Calculated properties

Q: What does PBEsol give for orthorhombic Sn₃Si₂ in Imma?
A: The electronic density of states near the Fermi level (within about 0.2 eV) is 0.074 states/eV per atom.

Task: estimate the DD-RSH-CAM result for triclinic C₅₁H₃₃Cl₃O₄S₄ in P1.
Answer: calculated energy band gap 4.97 eV

Q: What does PET-MAD-S 1.6+D3(BJ) (machine-learned potential) give for monoclinic SrBaNH in Cm ((010) plane strained biaxially by -2%)?
A: The cell volume per atom is 20.3 Å^3/atom.

Q: What does TM give for trigonal MgGeZnSe₃ in P3m1 (remark: doubtful: the cell isn't fully relaxed)?
A: The calculated energy band gap is 0.09 eV.

Task: estimate the SevenNet-0 (machine-learned potential) result for rock-salt InAs in Fm-3m (at 1 GPa).
Answer: cell volume per atom 23.4 Å^3/atom
Measurements on InAs (F-43m) at ambient pressure find a volume of 27.79 Å³/atom (diffraction).

Task: estimate the PBEsol result for HoCo3Cu2 in P6/mmm (remark: doubtful).
Answer: electronic density of states near the Fermi level (within about 0.2 eV) 1.422 states/eV per atom

Task: estimate the r2SCAN result for ScCo3B2 in P6/mmm (remark: without LO-TO splitting).
Answer: ω_max(Γ) 677 cm⁻¹

Task: estimate the HSE06 result for perovskite yttrium scandate.
Answer: photon energy at which the absorption coefficient reaches 10 μm⁻¹ 6.660 eV, power reflection coefficient at 589 nm 11.22 %, optical constant n at 589 nm 2.007, extinction coefficient k at 589 nm 0.000, optical constant n at 193 nm 2.682 and extinction coefficient k at 193 nm 0.027

Task: estimate the mBJ result for ilmenite-type zinc metastannate in R-3 (ε_[0001] = -1%, uniaxial).
Answer: CBM effective mass 0.31 m₀

Q: What does PBEsol give for monoclinic Si₃CSe₈ in C2?
A: The lowest zone-centre optic mode frequency (negative when imaginary) is 32.76 cm⁻¹, the orientationally averaged electronic relative permittivity εr,∞ is 5.904 and the polarization-averaged long-wavelength refractive index is 2.430.

Q: What does r²SCAN-L give for WMo2O8 in P-3m1 (+3% biaxial strain in the (001) plane, other dimensions held)?
A: The electronic density of states near the Fermi level (within about 0.4 eV) is 0.319 states/eV per atom.

Task: estimate the r2SCAN result for monoclinic MoSnSSe₃ in Pm (remark: doubtful: it includes the strain energy of another functional's geometry).
Answer: ΔHf -0.42 eV per atom

Q: What does PBEsol+DMFT give for rhombohedral Al₃CrCd₂O₈ in R-3m (shear strain of +2.25% between the [11-20] and [0001] directions)?
A: The maximum PM-phase persistent d-shell moment is 2.969 μB and the largest instantaneous d-shell moment m_inst is 3.099 μB.

Q: What does PBEsol give for rhombohedral Fe₃Si₂ in R-3m?
A: The cell volume per atom is 12.1 Å^3/atom.

Q: What does LDA give for rhombohedral HfAg₂Cl₆ in R-3 (remark: without LO-TO splitting)?
A: The ω_max(Γ) is 344 cm⁻¹.

Task: estimate the LDA result for monoclinic C₉H₁₄I₆N₂O₄ in P2₁.
Answer: calculated smallest direct gap 2.065 eV